First-principles data

- 4H-SiC (space group P63mc), started as P63mc (form 1): GW (G0W0@PBE) computed min. direct gap 4.343 eV; vs experiment: SiC (3C, F-43m): smallest direct gap = 6.0 eV (298 K)
- tetragonal LuYAl2O6 (space group P4/mmm, #123): HSE06@PBE computed min. direct gap 5.509 eV
- rutile-type ZrO2: LDA computed min. direct gap 3.528 eV; vs experiment: ZrO2 (monoclinic, P21/c): smallest direct gap = 5.3 eV (electron energy loss spectroscopy)
- tetragonal Sc2GaN3 (space group I4/mmm, #139), -2.4% uniaxial deformation along [001]: PBE computed min. direct gap 0.467 eV
- orthorhombic ScBN2 (space group Pmn21, #31): GW (G0W0@PBE) computed min. direct gap 1.823 eV
- Cu6Hg3As4S12 (space group R3): r2SCAN0 computed min. direct gap 2.171 eV
- tetragonal CsAlH4 (space group I-4m2, #119), with the lattice vectors of RbAlH4: HSE06@PBE computed min. direct gap 5.326 eV
- YSnSbS4, sheet, on the lattice of ScSnSbS4: HSEsol computed min. direct gap 1.420 eV
- tetragonal WS3 (space group P4/ncc, #130): PBE computed min. direct gap 0.923 eV
- TiSnS4 (space group Imma), +2% uniaxial strain along [100]: r²SCAN computed min. direct gap 0.310 eV
- cubic perovskite LiBaF3, [110]–[001] shear strain: +4.5%: GW (G0W0@PBE) computed min. direct gap 9.753 eV; vs experiment: unstrained LiBaF3 (Pm-3m): band gap = 9.8 eV
- cubic Si3N4 (space group Fd-3m, #227), with the lattice vectors of Ge3N4: LDA computed min. direct gap 2.662 eV; vs experiment: unstrained Si3N4 (γ, spinel, Fd-3m): band gap = 5.05 eV (direct)
- cubic BaTiO3 (space group Pm-3m, #221), with the lattice vectors of SrTiO3: GW (G0W0@PBE) computed min. direct gap 3.264 eV; vs experiment: unstrained BaTiO3 (Pm-3m): band gap = 3.41 eV (thermal gap from high-temperature equilibrium conductivity (above 600 C), conductivity minimum vs PO2)
- A-type La2O3: optB88-vdW computed min. direct gap 3.965 eV; vs experiment: La2O3 (C-form, Ia-3): optical gap = 5.6 eV (film, onset of strong absorption, UV absorption edge)
- hexagonal ordered Si0.5Ge0.5 (space group P-6m2, #187), (10-10) plane strained biaxially by -1.5%: HSE06@PBE computed min. direct gap 0.930 eV
- Zn2Sn3O8 (space group P63mc): PBEsol computed min. direct gap 1.380 eV
- Mg8S4Se3Te (space group P3m1), +2.25% biaxial strain in the (0001) plane: PBE computed min. direct gap 1.403 eV
- monoclinic ordered Ga1.5In0.5O3 (space group Cm, #8), 7.5 GPa: WC computed min. direct gap 2.005 eV; vs experiment: Ga1.5In0.5O3 (alloy, monoclinic beta-Ga2O3 type (dominant), C2/m): band gap = 4.55 eV (film)
- trigonal Mg3H4O5 (space group P-3m1, #164), -1% uniaxial deformation along [1-100]: rev-vdW-DF2 computed min. direct gap 3.923 eV
- tetragonal ordered Sc0.5In0.5N (space group P4/mmm, #123), [100]–[001] shear strain: +3.38%: HSE06 computed min. direct gap 1.964 eV
- rhombohedral Li2NbBiO6 (space group R-3, #148), (11-20) plane strained biaxially by -3%: HSE06@PBE computed min. direct gap 3.477 eV
- MgZnO2 (space group P4/mmm): HSE06@PBE computed min. direct gap 4.553 eV; vs experiment: MgZnO2 (alloy, P63mc): band gap = 4.5 eV (film)
- tetragonal BaSrTi2O6 (space group P4mm, #99): RPBE computed min. direct gap 2.392 eV; vs experiment: BaSrTi2O6 (alloy, Pm-3m): smallest direct gap = 3.96 eV (film, optical transmittance)
- ScY2O4Cl (space group P4/mmm): PBE computed min. direct gap 2.231 eV